Simulation summary

MgCdZn3Se5 (space group R3m)
functional: r²SCAN
lowest optical phonon frequency at Γ (imaginary shown as negative): 28.92 cm^-1
average ε_∞: 5.935
long-wavelength index of refraction (isotropic average): 2.436

CaCu4In (space group F-43m)
functional: HSE06
near-Fermi-level density of states (DOS, window half-width ≈ 0.2 eV): 0.353 states/eV per atom

PbGeCl2I2 (space group P-1), keeping the SnPbCl2I2 lattice
functional: HSE06
calculated E_g^dir: 3.221 eV

AuAs3O8 (space group C2/m)
functional: r²SCAN
remark: doubtful: two programs disagree under PBEsol
atomic volume: 14 A^3/atom

Ti2Sn (space group P63/mmc), biaxial ε_∥ = +1.5%, (0001) plane
functional: r²SCAN
near-Fermi-level density of states (DOS, window half-width ≈ 0.2 eV): 0.497 states/eV per atom
E_strain: 7.733 meV/atom
mean in-plane stress (negative in compression): 4.357 GPa

2H-CuAlO2 (space group P63/mmc), -2.4% biaxial strain in the (11-20) plane
functional: WC
atomic volume: 10 A^3/atom
measured: unstrained CuAlO2 (P63/mmc): volume = 9.99 Å³/atom (diffraction)

WAlO4 (space group Cmmm), [001] axis strained uniaxially by -3%
functional: PBEsol
lowest optical phonon frequency at Γ (imaginary shown as negative): 143.0 cm^-1

Ti3NbCN3 (space group R3m)
functional: WC
near-Fermi-level density of states (DOS, window half-width ≈ 0.2 eV): 0.379 states/eV per atom

Ca2InGaN2 (space group P4mm)
functional: r²SCAN
calculated energy gap: 0.0 eV

Mg3InN3 (space group P4/mmm)
functional: TASK
calculated energy gap: 0.0 eV

LISe (space group P-4m2)
functional: PET-MAD-S 1.6 (machine-learned potential)
lowest optical phonon frequency at Γ (imaginary shown as negative): 64.96 cm^-1

Mg2Hf4CN (space group P-3m1)
functional: r²SCAN
near-Fermi-level density of states (DOS, window half-width ≈ 0.2 eV): 0.482 states/eV per atom

Sc6TaVO2 (space group Fm-3m)
functional: PBEsol
elastic stiffness constant C44: 73.37 GPa
largest local magnetic moment (spin contribution): 2.323 μB
Poisson's ratio from the Hill-averaged bulk and shear moduli: 0.295
aggregate compressional wave velocity V_P: 5.756 km s⁻¹
transverse sound velocity v_t of the polycrystalline aggregate: 3.102 km s⁻¹
θ_D from the mean sound velocity: 403.8 K

Mg3CdSTe3 (space group R3m)
functional: TM
m_e*: 0.21 mₑ

Hf3InB (space group Pm-3m)
functional: HSE06
K_0: 132 GPa

scandium monotelluride (space group P63/mmc), at 4.5 GPa
functional: HSE06
atomic volume: 24 A^3/atom
measured: ScTe (P63/mmc) at ambient pressure: volume = 24.71 Å³/atom (293 K, diffraction)

Y6O (space group P-31m)
functional: SevenNet-l3i5 (machine-learned potential)
heat of formation: -1.0 eV per atom

PbZn3Se2STe (space group Cm)
functional: PET-MAD-S 1.6 (machine-learned potential)
shear modulus (VRH average): 17.34 GPa
aggregate Young's modulus Y (VRH): 46.14 GPa
Poisson's ratio from the Hill-averaged bulk and shear moduli: 0.331
aggregate compressional wave velocity V_P: 3.443 km s⁻¹
transverse sound velocity v_t of the polycrystalline aggregate: 1.732 km s⁻¹
θ_D from the mean sound velocity: 195.5 K

SiSSe (space group C2/m), at 2 GPa
functional: PET-OMat-S+D3(BJ) (machine-learned potential)
atomic volume: 23 A^3/atom

BaSr2ZnSi2O8 (space group P-3m1)
functional: PBEsol+U
m_e*: 0.39 mₑ

AlB2-type ScB2 (space group P6/mmm)
functional: LDA
remark: without LO-TO splitting
highest Γ-point phonon frequency: 789 cm^-1

Li2AgAuHfS4 (space group I222)
functional: HSE06
calculated energy gap: 2.3 eV

tetragonal strontium titanium oxide
functional: HSE06
remark: doubtful: two programs disagree under PBEsol
lowest optical phonon frequency at Γ (imaginary shown as negative): -104.0 cm^-1

NaYAs2O7 (space group C2), [100] axis strained uniaxially by +1%
functional: PBEsol
atomic volume: 14 A^3/atom

In2Ga3As2Sb3 (space group Imm2)
functional: AK13
m_e*: 0.03 mₑ

AuGa (space group I41/amd)
functional: MS2
near-Fermi-level density of states (DOS, window half-width ≈ 0.2 eV): 0.416 states/eV per atom
avg. Fermi velocity v_F: 7.837 10⁵ m/s

Zn3InAlSe3S3 (space group P1)
functional: PBEsol
harmonic mean of the directional hole effective masses: 0.640 mₑ
shear modulus (VRH average): 23.60 GPa
aggregate Young's modulus Y (VRH): 60.33 GPa
frequency of the highest optical mode at Γ in the computed cell: 426.4 cm^-1
energy of mixing ΔE_mix (reference states: Zn3InAlSe6 and Zn3InAlS6, both in space group R3): 2.829 meV/atom
Poisson's ratio from the Hill-averaged bulk and shear moduli: 0.278

MoW3O12 (space group P4)
functional: PBEsol
heat of formation: -2.1 eV per atom

LiNi2P2 (space group I4/mmm), biaxial ε_∥ = +3%, (001) plane
functional: SG4
lowest optical phonon frequency at Γ (imaginary shown as negative): 139.7 cm^-1

NbCoPb (space group F-43m)
functional: TASK
harmonic mean of the directional hole effective masses: 1.225 mₑ

Ru2GeO (space group R3m)
functional: PBEsol
near-Fermi-level density of states (DOS, window half-width ≈ 0.2 eV): 0.766 states/eV per atom
avg. Fermi velocity v_F: 2.756 10⁵ m/s

PbTiTeO6 (space group P312)
functional: LDA
harmonic mean of the directional hole effective masses: 0.641 mₑ